DFT results

Compound  Symmetry  Case  Functional  V/N [Å³ per atom]  experiment
AuAg3Ti3  Amm2  -  MACE-MPA-0 (machine-learned potential)  17.2  -
SnInAu2  Pmmn  starting from the Pmmn structure  OFR2  22.1  -
MnIr5Ta2  Amm2  -  PET-OMat-S (machine-learned potential)  14.9  -
Rb2Na3Br5  C2/m  +1% uniaxial strain along [001]  DFT-PBEsol  32.0  -
Sc4Rh3Cu  P4/mmm  -  MACE-MPA-0 (machine-learned potential)  16.9  -
In2Al3Ga3P6Sb2  Cm  -  DFT-PBEsol  23.6  -
Ga2AlZnBa  Imm2  -  DFT (LDA)  20.8  -
cinnabar (HgS)  P3221  at 0.5 GPa  DFT (LDA)  20.0  HgS (P3221) at ambient pressure: volume = 23.55 Å³/atom (diffraction)
hexagonal CrSi2  -  uniaxial strain ε = +0.5% along [0001]  DFT-r2SCAN  11.6  unstrained CrSi2 (P6422): volume = 12.02 Å³/atom (diffraction)
CBr3F3Ge  C2/m  pressurized to 2 GPa  r2SCAN+rVV10  20.6  -
GeS3  P21/m  at 1.5 GPa  DFT (LDA)  18.7  -
GaNiZr  P-62m  -  SevenNet-l3i5 (machine-learned potential)  15.9  -
SnIn3Cu12  P4/mmm  -  DFT-r2SCAN  13.9  -
ZnRuY2C  P4/mmm  -  DFT-PBEsol  18.5  -
PtN2O2  R-3m  -  r2SCAN+D3(BJ)  13.4  -
CuAg4Co3  P2/m  under biaxial strain of +0.5% in the (001) plane  DFT-PBEsol  13.9  -